First-principles data

When In3Ga2AlSb6 (space group C222) is calculated with DFT-PBEsol, the wavenumber of the lowest-lying optical phonon at the Brillouin zone centre (negative if imaginary) is 42.08 1/cm, the average lattice thermal conductivity at room temperature is 10.15 W/mK and the mean phonon thermal conductivity κph at room temperature, excluding phonon-isotope scattering is 10.21 W/mK.

When La3Ga2 (space group I4/mmm) (on the lattice of La3Cd2) is calculated with DFT-HSE06 (remark: without LO-TO splitting), the maximum zone-center phonon frequency (no LO-TO splitting) is 110 1/cm.

When Sc2NbB6 (space group P6/mmm) is calculated with r2SCAN+rVV10, the ΔEf is -0.96 eV per atom.

We ran Stillinger-Weber (force field) on CdHgZn2Se4 (space group Cm) and found that its bulk modulus B is 59 GPa.

We ran DFT-HSE06 on LiO (space group P-6m2) (+4.5% shear strain between [0001] and [11-20]) and found that its calculated direct gap Eg,dir is 4.659 eV, its elastic strain energy is 0.519 meV per atom and its tangential stress is 0.425 GPa. Experimentally, unstrained LiO (P63/mmc) has an optical gap of 3.0 eV (powder, 295 K, UV/Vis diffuse reflectance).

We ran DFT-PBEsol on BaLaGa4 (space group P6/mmm) and found that its wavenumber of the lowest-lying optical phonon at the Brillouin zone centre (negative if imaginary) is -44.19 1/cm.

When L10 CrPt (space group P4/mmm) is calculated with DFT (LDA), the net magnetic moment μ is 0.00 Bohr magnetons per atom.

When BaRhSiGe2 (space group Fmm2) is calculated with DFT-r2SCAN, the N(E) within ~0.4 eV of EF is 0.410 states/eV per atom, the highest Gamma-point phonon wavenumber of the calculated cell is 264.7 1/cm and the ΔH_mix relative to BaRhGe3 (I4mm) and BaRhSi3 (I4mm) is 16.19 meV per atom.

When Mn3Sn2Al (space group Cmmm) is calculated with PET-OMat-S (machine-learned potential) (remark: not the ground state), the ΔEf is 0.08 eV per atom.

We ran DFT-PBEsol on MnFe2Pt (space group I4/mmm) (on the lattice of MnFe2Ni) (remark: doubtful) and found that its calculated bandgap energy is 0.00 eV.

When Pd5AuCu2 (space group I4/mmm) is calculated with EAM (force field), the bulk modulus B is 170 GPa.

When Hf3Se4Te2 (space group P-3m1) is calculated with rVV10 (remark: without LO-TO splitting), the maximum zone-center phonon frequency (no LO-TO splitting) is 207 1/cm.

When ScPdIn5 (space group P4/mmm) is calculated with PET-OMAD-S (machine-learned potential), the VRH shear modulus G is 23.85 GPa, the E_Hill is 64.43 GPa, the elastic constant C11 is 108.7 GPa, the elastic constant C12 is 45.04 GPa, the elastic constant C13 is 58.31 GPa and the elastic constant C33 is 107.5 GPa.

When ScGa2AlN4 (space group Cmmm) (+3% biaxial strain in the (010) plane) is calculated with DFT-HSE06, the mean atomic volume is 9.9 Å³/atom.

We ran DFT-r2SCAN on Ag2AlInO4 (space group C2/m) (remark: doubtful) and found that its directionally averaged hole effective mass (harmonic mean) is 1.106 m_e.

We ran DFT-PBEsol on Ni7Ag (space group Fm-3m) (remark: doubtful) and found that its N(E) within ~0.2 eV of EF is 1.518 states/eV per atom.

We ran DFT (LDA) on LaGaSe2 (space group R-3m) and found that its mean atomic volume is 27.3 Å³/atom.

We ran HSE06+BSE on KHfF5 (space group Immm) and found that its binding energy of the first direct exciton is 3.633 eV, its energy of the lowest optically active exciton is 6.536 eV and its index of refraction at 589 nm (excitons included) is 1.436.

When B19 TiAu martensite (-3% biaxial strain in the (100) plane, other dimensions held) is calculated with PET-OMat-S (machine-learned potential) (remark: without LO-TO splitting), the maximum zone-center phonon frequency (no LO-TO splitting) is 234 1/cm.

We ran r2SCAN-L on In3Ga2P4As (space group Imm2) and found that its average electron effective mass is 0.07 m_e.

We ran r2SCAN+rVV10 on In2GeSb2Te7 (space group P-3m1) and found that its density ρ is 6.408 g/cm^3, its average nearest-neighbor distance is 2.959 angstrom, its cell parameter a is 4.255 angstrom, its unit-cell edge length c is 23.79 angstrom and its mean In-site bond distance (CN = 6) is 3.015 angstrom.

When Zr2Nb2CN (space group P3m1) is calculated with DFT-r2SCAN, the ΔEf is -0.89 eV per atom.

We ran DFT-HSE06 on Pb2Cd2S3Te (space group Pm) (+4.5% uniaxial strain along [010]) and found that its calculated bandgap energy is 1.78 eV.

We ran DFT-r2SCAN on Hg4MgSe4Te (space group Imm2) and found that its wavenumber of the lowest-lying optical phonon at the Brillouin zone centre (negative if imaginary) is 13.05 1/cm.

We ran SevenNet-0 (machine-learned potential) on HfTaSi2C4 (space group P3m1) and found that its mean atomic volume is 12.6 Å³/atom.

When MgZnO2 (space group P-4m2) is calculated with DD-r2SCANH, the calculated direct gap Eg,dir is 4.860 eV. In the lab, MgZnO2 (alloy, P63mc) shows a band gap of 4.5 eV (film).

We ran rVV10 on CdI2-type VI2 (space group P-3m1) (+1.5% uniaxial strain along [1-100]) and found that its net magnetic moment μ is 1.00 Bohr magnetons per atom.

When Mo3WS4Se4 (space group P1) is calculated with r2SCAN+rVV10, the mean atomic volume is 19.4 Å³/atom.

When Ba2InBiO6 (space group R-3) is calculated with WC, the mean atomic volume is 15.5 Å³/atom.

When WMn2Ga (space group Fm-3m) is calculated with DFT-r2SCAN, the net magnetic moment μ is 1.32 Bohr magnetons per atom.

When Ba2GeSe4 (space group Ama2) is calculated with TASK (remark: doubtful), the directionally averaged hole effective mass (harmonic mean) is 0.734 m_e.

When Hf2GeN4 (space group P-3m1) is calculated with WC (remark: doubtful: it includes the strain energy of another functional's geometry), the ΔEf is -0.87 eV per atom.